Simulation summary

DFT (r2SCAN) run on BaCo2P2 (space group I4/mmm) (remark: metallic, and in good metals electrons carry most of the heat) finished: Pugh ratio (K/G) = 1.65, longitudinal acoustic velocity = 5.24 km s⁻¹, transverse sound velocity = 3.03 km s⁻¹, v_m = 3.36 km s⁻¹, Debye temperature = 383 K, κ_L,min = 0.92 W/m-K [experiment: Debye temperature 354 K (calorimetric, T³ term of the low-temperature heat capacity)]
DFT (r2SCAN) run on hexagonal Ca2 Ru1 Sn3 (space group No. 194) (remark: metallic, and in good metals electrons carry most of the heat) finished: Pugh ratio (K/G) = 1.71, longitudinal acoustic velocity = 4.55 km s⁻¹, transverse sound velocity = 2.61 km s⁻¹, v_m = 2.90 km s⁻¹, Debye temperature = 302 K, κ_L,min = 0.67 W/m-K